Computed values

Formula & Space group & Case & Method & Remark & Highest optical phonon frequency at Γ [1/cm] & measured \\
\hline
ordered SnS$_{0.25}$Se$_{0.75}$ & R$\bar{3}$m & keeping the Pb$_4$SSe$_3$ lattice & PBEsol & without LO-TO splitting & 181 & - \\
F6 In1 Ni1 & R$\bar{3}$ & uniaxial [0001] strain of +3%, laterally clamped & PET-OMat-S (machine-learned potential) & without LO-TO splitting & 608 & - \\
C3 Hf1 Mo1 Ta1 & Imm2 & - & PET-OMAD-S (machine-learned potential) & without LO-TO splitting & 673 & - \\
Al1 Ga1 N3 Sc1 & I4mm & (110) plane strained biaxially by +4.5% & PBEsol & without LO-TO splitting & 650 & - \\
Al1 As2 Ga2 N1 & I$\bar{4}$m2 & - & SOGGA11 & without LO-TO splitting & 450 & - \\
F4 La2 Sr1 Te2 & I4/mmm & - & HSE06 & without LO-TO splitting & 357 & - \\
2H-tantalum disulfide & - & (0001) in-plane biaxial strain of +3%, no out-of-plane cell relaxation & HSE06+D3(BJ) & without LO-TO splitting & 413 & unstrained TaS2 (2H, P63/mmc): highest zone-centre phonon = 400 cm⁻¹ (Raman spectroscopy) \\
BaSrPb4As4 & P2/m & - & vdW-DF3-opt1 & without LO-TO splitting & 175 & - \\
cerium oxyselenide & P$\bar{3}$m1 & keeping the Yb$_2$O$_2$Se lattice & PBEsol & without LO-TO splitting & 407 & - \\
Cd3 S3 Te1 Zn1 & Pm & (010) plane strained biaxially by +1% & r²SCAN & without LO-TO splitting & 292 & - \\
Zr3VN4 & Pmm2 & - & PBEsol & without LO-TO splitting & 687 & - \\
Hf1 Mg1 Sc1 & I4mm & - & r²SCAN & without LO-TO splitting & 246 & - \\